Simulation summary

kesterite Li2CuPS4 / PET-OMAD-S (machine-learned potential) (remark: without LO-TO splitting) / top optical phonon: 506 cm-1
calcium copper phosphide CaCu2P2 in No. 164 / PET-OMAD-S (machine-learned potential) (remark: without LO-TO splitting) / top optical phonon: 314 cm-1
ZrSSe in C2/m / r²SCAN+rVV10 (remark: without LO-TO splitting) / top optical phonon: 315 cm-1
radium yttrium bismuth oxide Ra2YBiO6 in No. 12 / DFT (r2SCAN) (remark: without LO-TO splitting) / top optical phonon: 683 cm-1
Ag1 Cs1 Po1 in No. 129, +2% biaxial strain parallel to (001) / PET-MAD-S 1.6 (machine-learned potential) (remark: without LO-TO splitting) / top optical phonon: 84 cm-1
Cu-Pt compound CuPt in No. 129 / hybrid DFT (HSE06) (remark: without LO-TO splitting) / top optical phonon: 238 cm-1
Bi1 Br1 S1 in No. 156 / r²SCAN+D3(BJ) (remark: without LO-TO splitting) / top optical phonon: 259 cm-1; vs observed: Bi1 Br1 S1 (Pnma): highest zone-centre phonon = 287 cm⁻¹ (at room temperature, by Raman spectroscopy, on crystals)
V-Rh-Zn compound VRhZn in No. 129 / vdW-DF3-opt2 (remark: without LO-TO splitting) / top optical phonon: 329 cm-1
Pt3Al in Pm-3m, -3.6% biaxial strain in the (001) plane, other dimensions held / hybrid DFT (HSE06) (remark: without LO-TO splitting) / top optical phonon: 270 cm-1
Li2BaO2 in P-3m1 / BEEF-vdW (remark: without LO-TO splitting) / top optical phonon: 547 cm-1
scandium gallium aluminum nitride ScGaAl2N4 in No. 156, under 1.5 GPa / DFT (PBEsol) (remark: without LO-TO splitting) / top optical phonon: 766 cm-1
Zr-Al compound ZrAl2 in No. 191 / HISS (remark: without LO-TO splitting) / top optical phonon: 423 cm-1
Ca-Pd-Cu compound CaPdCu4 in No. 216, at the lattice parameters of CaPdAg4 / DFT (r2SCAN) (remark: without LO-TO splitting) / top optical phonon: 140 cm-1
Sr-Ca-Pt-Zn compound SrCaPt3Zn in No. 160, under 10 GPa / DFT (r2SCAN) (remark: without LO-TO splitting) / top optical phonon: 263 cm-1
calcium lanthanum zirconium oxide CaLa2ZrO6 in No. 148 / MACE-MPA-0 (machine-learned potential) (remark: without LO-TO splitting) / top optical phonon: 630 cm-1
barium lead selenide BaPb3Se4 in No. 65, at the lattice parameters of SrPb3Se4 / DFT (r2SCAN) (remark: without LO-TO splitting) / top optical phonon: 161 cm-1
Al3 As1 In1 Sb3 in No. 8, +2% biaxial strain parallel to (001) / DFT (PBEsol) (remark: without LO-TO splitting) / top optical phonon: 329 cm-1
ZnIr2Ga in Fm-3m / MACE-MPA-0 (machine-learned potential) (remark: without LO-TO splitting) / top optical phonon: 199 cm-1
Mo-Ni compound MoNi5 in No. 65 / MACE-MPA-0 (machine-learned potential) (remark: without LO-TO splitting) / top optical phonon: 232 cm-1
Cd2 Cl3 I3 in No. 5, +2% biaxial strain parallel to (001) / DFT (PBEsol) (remark: without LO-TO splitting) / top optical phonon: 260 cm-1
Ge5 Si3 Ta2 in No. 160 / PET-OMat-S (machine-learned potential) (remark: without LO-TO splitting) / top optical phonon: 388 cm-1
tetragonal PdO in P42/mmc / PET-OMAD-S (machine-learned potential) (remark: without LO-TO splitting) / top optical phonon: 623 cm-1; vs observed: highest zone-centre phonon = 651 cm⁻¹ (single crystal, polarized Raman scattering)
CdPbBi2 in I-42d / DFT (r2SCAN) (remark: without LO-TO splitting) / top optical phonon: 129 cm-1
rock-salt InN in Fm-3m, +6.75% shear strain between [110] and [001] / optB88-vdW (remark: without LO-TO splitting) / top optical phonon: 255 cm-1; vs observed: InN (F-43m): highest zone-centre phonon = 457 cm⁻¹ (film, Raman scattering)
scandium titanium phosphide ScTiP2 in No. 166, under 10 GPa / MACE-MPA-0 (machine-learned potential) (remark: without LO-TO splitting) / top optical phonon: 391 cm-1
Ba1 Ca1 Mo1 O6 Sr1 in No. 216 / DFT (PBEsol) (remark: without LO-TO splitting) / top optical phonon: 825 cm-1
Cu2 Ge1 O4 in No. 70, +2% biaxial strain parallel to (110) / hybrid DFT (HSE06) (remark: without LO-TO splitting) / top optical phonon: 807 cm-1
Ti-Ta-Nb-Al compound TiTaNbAl in No. 216 / PET-OMAD-S (machine-learned potential) (remark: without LO-TO splitting) / top optical phonon: 310 cm-1
strontium bismuth oxide Sr2Bi2O7 in No. 74, ε_biax = +1% in the (010) plane, all other strains zero / MACE-MPA-0 (machine-learned potential) (remark: without LO-TO splitting) / top optical phonon: 619 cm-1
chalcopyrite ZnSnAs2, -0.5% biaxial strain parallel to (001) / DFT (PBEsol) (remark: without LO-TO splitting) / top optical phonon: 241 cm-1
Ba1 Cu2 Se2 Si1 Te2 in No. 5 / PET-OMat-S (machine-learned potential) (remark: without LO-TO splitting) / top optical phonon: 387 cm-1
Al1 B4 N5 in No. 82, under 6 GPa / DFT (PBEsol) (remark: without LO-TO splitting) / top optical phonon: 1051 cm-1